Calculated properties

formula & space group & system & expt. & method & remark & result \\
\hline
MgCd$_4$S$_2$Te$_3$ & #160 & Zn dopant on a Cd site (site 3 of 4), 25% Zn & - & HSEsol & - & calculated largest eigenvalue gap in the neighborhood of the Fermi level 0.703 eV; calculated highest occupied to lowest unoccupied eigenvalue gap 0.703 eV \\
W$_3$MoS$_6$Se$_2$ & #187 & neutral vacancy on the Se sublattice, 36-atom cell & - & GW (G0W0 from HSE06) & - & calculated largest eigenvalue gap in the neighborhood of the Fermi level 0.928 eV; calculated highest occupied to lowest unoccupied eigenvalue gap 0.928 eV \\
2H-AgAlO$_2$ & - & Nb dopant on an Al site, 1 in 8 & undoped AgAlO2 (Pna21): band gap = 2.95 eV (powder) & HSE06 & doubtful & calculated largest eigenvalue gap in the neighborhood of the Fermi level 1.249 eV \\
BaSr$_2$GaO$_4$F & #140 & - & - & DD-r²SCANH & - & calculated largest eigenvalue gap in the neighborhood of the Fermi level 7.310 eV; calculated highest occupied to lowest unoccupied eigenvalue gap 7.310 eV \\
gamma-GaSe & #160 & In dopant on a Ga site (site 2 of 2), 1 in 14 & undoped GaSe (R3m): band gap = 2.0 eV & LDA & - & calculated largest eigenvalue gap in the neighborhood of the Fermi level 0.682 eV; calculated highest occupied to lowest unoccupied eigenvalue gap 0.682 eV \\
KBiSeTe & R3m & Sb substituting for Se, 1 in 7 & - & PBEsol & doubtful: the moment doesn't fit the electron count, so bands are partly filled on this k-mesh & calculated largest eigenvalue gap in the neighborhood of the Fermi level 0.850 eV; calculated highest occupied to lowest unoccupied eigenvalue gap 0.000 eV \\
B$_2$NP & #160 & neutral B antisite on the P site (site 2 of 2), 32-atom cell & - & mBEEF & - & calculated largest eigenvalue gap in the neighborhood of the Fermi level 0.627 eV; calculated highest occupied to lowest unoccupied eigenvalue gap 0.000 eV \\
Sn3Ge5Se5Te3 & Cm & - & - & DD-RSH-CAM & - & calculated largest eigenvalue gap in the neighborhood of the Fermi level 0.853 eV; calculated highest occupied to lowest unoccupied eigenvalue gap 0.853 eV \\
SrLaCuSe$_3$ & #2 & - & - & HSE06 & - & calculated largest eigenvalue gap in the neighborhood of the Fermi level 1.492 eV; calculated highest occupied to lowest unoccupied eigenvalue gap 1.492 eV \\
CsCdVCl$_6$ & #149 & - & - & LDA & doubtful & calculated largest eigenvalue gap in the neighborhood of the Fermi level 1.610 eV \\
ScAlO$_3$ perovskite & - & Hf dopant on an Al site, 1 in 8 & - & HISS & - & calculated largest eigenvalue gap in the neighborhood of the Fermi level 5.559 eV; calculated highest occupied to lowest unoccupied eigenvalue gap 1.297 eV; total magnetic moment per cell 1 μB \\
Sb$_2$SSeI$_2$ & #6 & Br dopant on a S site, 1 in 4 & - & HSE06+D3(BJ) & - & calculated largest eigenvalue gap in the neighborhood of the Fermi level 1.324 eV; calculated highest occupied to lowest unoccupied eigenvalue gap 0.000 eV \\
Na2PbMnCl6 & R3 & neutral Cl interstitial, 30-atom cell & - & r²SCAN+rVV10 & - & calculated largest eigenvalue gap in the neighborhood of the Fermi level 1.643 eV; calculated highest occupied to lowest unoccupied eigenvalue gap 0.241 eV \\
K$_2$PbZrTe$_4$ & #10 & neutral Pb antisite on the Te site (next to 3 K, 1 Pb and 2 Zr), 32-atom cell & - & HSE06 & - & calculated largest eigenvalue gap in the neighborhood of the Fermi level 0.813 eV; calculated highest occupied to lowest unoccupied eigenvalue gap 0.813 eV \\
In$_2$Ga$_4$AsSb$_5$ & #156 & Bi dopant on a Sb site (site 3 of 5), 1 in 15 & - & TPSSh & - & calculated largest eigenvalue gap in the neighborhood of the Fermi level 0.266 eV; calculated highest occupied to lowest unoccupied eigenvalue gap 0.266 eV \\
SrZrGeO5 & C2/c & Bi substituting for Zr, 1 in 4 & - & GW (G0W0 from HSE06) & - & calculated largest eigenvalue gap in the neighborhood of the Fermi level 2.271 eV; calculated highest occupied to lowest unoccupied eigenvalue gap 2.223 eV \\
BaPb$_2$F$_5$I & #129 & - & - & PBEsol & - & calculated largest eigenvalue gap in the neighborhood of the Fermi level 2.895 eV; calculated highest occupied to lowest unoccupied eigenvalue gap 2.895 eV \\
BeZn$_3$Te$_4$ & #156 & Cl dopant on a Te site (site 3 of 4), 1 in 16 & - & HSE06 & - & calculated largest eigenvalue gap in the neighborhood of the Fermi level 1.442 eV; calculated highest occupied to lowest unoccupied eigenvalue gap 0.000 eV \\
Li$_2$MgMnF$_6$ & #146 & neutral vacancy on the Mg sublattice, 40-atom cell & - & HSE06 & - & calculated largest eigenvalue gap in the neighborhood of the Fermi level 3.423 eV; total magnetic moment per cell 18 μB; maximum site-projected spin moment 4.426 μB \\
Ba5Nb4O15 & P-3m1 & Te substituting for Nb (6-fold site), 1 in 4 & undoped Ba5Nb4O15 (layered perovskite, P-3m1): band gap = 3.85 eV & r2SCAN & - & calculated largest eigenvalue gap in the neighborhood of the Fermi level 1.793 eV; calculated highest occupied to lowest unoccupied eigenvalue gap 0.406 eV \\
ZnN4H8Cl2 & C2/m & - & - & r2SCAN & - & calculated largest eigenvalue gap in the neighborhood of the Fermi level 5.222 eV; calculated highest occupied to lowest unoccupied eigenvalue gap 5.222 eV \\
Cs$_2$ThCl$_6$ & #164 & neutral vacancy on the Cl sublattice, 27-atom cell & - & PBEsol & - & calculated largest eigenvalue gap in the neighborhood of the Fermi level 4.330 eV; calculated highest occupied to lowest unoccupied eigenvalue gap 0.353 eV \\
Rb2Pt3Se4 & Fmmm & - & - & HSE06 & - & calculated largest eigenvalue gap in the neighborhood of the Fermi level 1.971 eV; calculated highest occupied to lowest unoccupied eigenvalue gap 1.971 eV \\
In$_3$Ga$_5$P$_7$As & #25 & - & - & HSE06 & - & calculated largest eigenvalue gap in the neighborhood of the Fermi level 1.707 eV; calculated highest occupied to lowest unoccupied eigenvalue gap 1.707 eV \\
Li$_2$BaSiSSe$_3$ & #8 & Sb dopant on a Se site (site 1 of 2), 1 in 12 & - & HSE06 & - & calculated largest eigenvalue gap in the neighborhood of the Fermi level 1.174 eV; calculated highest occupied to lowest unoccupied eigenvalue gap 0.917 eV; total magnetic moment per cell 1 μB; maximum site-projected spin moment 0.278 μB \\
Ga$_2$Al$_3$P$_3$Sb$_2$ & #8 & Mg dopant on a Ga site (site 1 of 2), 1 in 6 & - & HSE06 & - & calculated largest eigenvalue gap in the neighborhood of the Fermi level 1.176 eV; calculated highest occupied to lowest unoccupied eigenvalue gap 0.000 eV \\
LiCd$_2$GaS$_4$ & #121 & Au dopant on a Cd site, 1 in 8 & - & r2SCAN & - & calculated largest eigenvalue gap in the neighborhood of the Fermi level 1.888 eV; calculated highest occupied to lowest unoccupied eigenvalue gap 0.000 eV \\
InGeO$_3$ & #162 & Pb dopant on a Ge site, 1 in 6 & - & HSE06 & - & calculated largest eigenvalue gap in the neighborhood of the Fermi level 2.289 eV; calculated highest occupied to lowest unoccupied eigenvalue gap 2.289 eV \\
GaAl$_3$P$_3$Sb & #156 & - & - & HISS & - & calculated largest eigenvalue gap in the neighborhood of the Fermi level 0.901 eV; calculated highest occupied to lowest unoccupied eigenvalue gap 0.901 eV \\
scheelite-type ScVO$_4$ & - & Pb dopant on a vanadium site, 10% Pb & undoped ScVO4 (I41/amd): optical gap = 3.49 eV (77 K, lowest band of the luminescence excitation spectrum) & HSE06 & - & calculated largest eigenvalue gap in the neighborhood of the Fermi level 3.507 eV; calculated highest occupied to lowest unoccupied eigenvalue gap 0.282 eV; total magnetic moment per cell 1 μB; maximum site-projected spin moment 0.161 μB \\
Ge$_7$S$_2$Te$_5$ & #8 & - & - & HSE06 & - & calculated largest eigenvalue gap in the neighborhood of the Fermi level 0.820 eV; calculated highest occupied to lowest unoccupied eigenvalue gap 0.820 eV \\
BiNbO$_4$ & #2 & - & band gap = 3.36 eV (powder, diffuse reflectance) & B3PW91 & - & calculated largest eigenvalue gap in the neighborhood of the Fermi level 4.303 eV; calculated highest occupied to lowest unoccupied eigenvalue gap 4.303 eV \\